DFT results

Within DFT-PBEsol, the (001) surface of TiNb3O in P4/nmm is found to have a specific surface energy of 1.15 J/m^2.
Measurements on Ru2TaAl (Fm-3m) find a thermal conductivity of 6.7 W/(m K) (polycrystal, 295 K, measured total). Within Boltzmann equation in PET-MAD, on a structure that the potential relaxed and DFT didn't, Ru2TaAl in Fm-3m (temperature: 300) is found to have a mean LTC at room temperature (phonon Boltzmann equation, machine-learned force field) of 23.12 W m-1 K-1, a MLIP-BTE lattice thermal conductivity κL in the best-conducting direction at room temperature of 23.12 W m-1 K-1, a phonon thermal conductivity κph in the direction where it is lowest, from the Boltzmann equation with an ML potential at room temperature of 23.12 W m-1 K-1, a κph anisotropy ratio (max/min, 300 K, MLFF + BTE) of 1.00, a MLIP-BTE average κ_lat at room temperature with no isotope scattering of 24.87 W m-1 K-1 and a mode-averaged relative phonon linewidth ⟨Γ/ω⟩ (MLFF + BTE, 300 K) of 0.40 %.
Within r2SCAN+D4, pilsenite (Bi4Te3) in R-3m, rhombohedral is found to have a shear modulus of 14 GPa and a tensile modulus of 37 GPa.
Within r2SCAN+rVV10, BiSb (bismuth antimonide) in Fm-3m, cubic is found to have a compression modulus of 59 GPa.
Within DFT-r2SCAN, Pr2RuZn4 in P4/nmm, tetragonal is found to have a hyperbolic bandwidth of 0.00 eV, a C* value in CIELAB colour space of 1, a CIELAB L* of 80, a CIE a* of 1, a colour coordinate b* of 1 and a lowest plasma energy ħω_p over all polarisations of 2.31 eV.
Within linear response in r2SCAN, Ti3Co3BeB2 in P-62m, hexagonal (spin-orbit: if heavy) is found to have a λep (r2SCAN, with any SOC correction) of 0.29.
MgMnV(BO3)2 in Pnn2, orthorhombic was studied in DFT-r2SCAN, where its volumetric mass density equals 3.80 g cm⁻³ and its crystal binding energy relative to isolated atoms equals 6.06 eV/atom.
KCaLa(O2)F4 in Cm, monoclinic was studied in DFT-PBEsol, where its volumetric mass density equals 3.75 g cm⁻³ and its signed distance to the hull of all other phases (positive above) equals 119 meV atom⁻¹.
Nd4Zn12PbSnGe4 in Pmm2, orthorhombic was studied in DFT-r2SCAN, where its compression modulus equals 79 GPa.
MgPdO3 in C2/m, monoclinic was studied in r2SCAN+rVV10, where its volumetric mass density equals 5.31 g cm⁻³, its signed distance to the hull of all other phases (positive above) equals 66 meV atom⁻¹ and its crystal binding energy relative to isolated atoms equals 4.45 eV/atom.
Within r2SCAN+U, perovskite CdVO3 is found to have a shear modulus of 93 GPa and a tensile modulus of 242 GPa.
TaVO4 in P42, tetragonal was studied in r2SCAN+U, where its compression modulus equals 224 GPa.
Zr3SnO8 in P2 was studied in a calculation of effective masses (r2SCAN on HSE06's structure, without spin-orbit coupling), where its energy separation between the CBM and the opposite-spin conduction band edge equals 0.00 eV, its splitting between the lowest and next conduction bands at the conduction band minimum equals 0.89 eV, its minimum splitting between the top two valence bands near the VBM equals 0.02 eV, its mh* along the lightest direction equals 1.99 m0, its maximum eigenvalue of the hole effective-mass tensor equals 7.23 m0 and its energy separation between the VBM and the opposite-spin valence band edge equals 0.00 eV.
K4LiAlO4 in Pbca, orthorhombic was studied in DFT-HSE06, where its calculated bandgap energy equals 4.28 eV.
Bi2OSe2(1 0 0) in C2/m, monoclinic was studied in r2SCAN+rVV10, where its ionisation energy equals 5.28 eV.
Within DFT-PBEsol, Ca8Pd in Fm-3m, cubic is found to have a volume of 37.7 Å^3/atom.